Calculated properties

Formula & Space group & System & Theory & Remark & Result & observed \\
\hline
CoNiP$_2$ & P$\bar{3}$m1 & - & PBE & - & cell volume per atom 12 Å^3/atom & - \\
SnBiSbS$_4$ & - & two-dimensional (2D) nanosheet, two layers, turned 180°, S over S & rev-vdW-DF2 & - & computed direct gap E$_g$,dir 0.834 eV & - \\
Pb$_2$HfZrO$_6$ & P4mm & 2 + 2 superlattice & WC & doubtful: it includes the strain energy of another functional's geometry & heat of formation -2.7 eV per atom & - \\
HgZnSeTe & Pmm2 & - & PBE & - & heat of formation -0.4 eV per atom & - \\
Cd$_3$ZnS$_2$TeSe & Pm & 3 + 3 superlattice & PBE & - & average nearest-neighbor distance around Se (CN = 4) 2.644 Å; average nearest-neighbor distance around Te (CN = 4) 2.765 Å & - \\
GeGaSbTe4 & - & sheet, two layers, turned 180°, Te over Ga & rVV10 & - & lattice parameter a 4.155 Å; mean NN distance 2.910 Å; z$_{max}$ − z$_{min}$ of the atomic positions 25.28 Å; spacing d between monolayer centers in the bilayer 14.16 Å & - \\
CoNiSi$_4$ & P4/mmm & - & PBE & - & average DOS within approximately ±0.4 eV of the Fermi level 0.195 states/eV per atom & - \\
InGaSb2 & P3m1 & 2 + 2 superlattice & r²SCAN & - & cell volume per atom 32 Å^3/atom & - \\
tungsten disulfide (WS$_2$) & P6$_3$/mmc & - & GFN1-xTB (tight binding) & - & cell volume per atom 17 Å^3/atom & volume = 17.68 Å³/atom (diffraction) \\
SnGeO4 & P-421m & - & MACE-MPA-0+D3(BJ) (machine-learned potential) & - & cell volume per atom 11 Å^3/atom & - \\
vanadium ditelluride (VTe$_2$) & - & two-dimensional (2D) nanosheet & MACE-MPA-0 (machine-learned potential) & doubtful: it includes the strain energy of another functional's geometry & heat of formation -0.3 eV per atom & - \\
BaAuBi & P6$_3$/mmc & - & PET-OMAD-S (machine-learned potential) & - & cell volume per atom 32 Å^3/atom & volume = 31.84 Å³/atom (diffraction) \\
CdHgZn$_2$Te$_4$ & P3m1 & 1 + 1 superlattice & PBE & - & electron effective mass m* 0.05 m_0 & - \\
MnCoPt$_3$Ni$_3$ & Pmm2 & 1 + 1 superlattice & WC & - & net magnetic moment μ 1.0 μB per atom & - \\
Fe4NiPtB6 & C2/m & superlattice with a 2 + 2 repeat & PBE & - & cell volume per atom 8 Å^3/atom & - \\
Ga$_3$AlP$_2$SbAs & Cm & 3 + 3 superlattice & PBE & - & heat of formation -0.3 eV per atom & - \\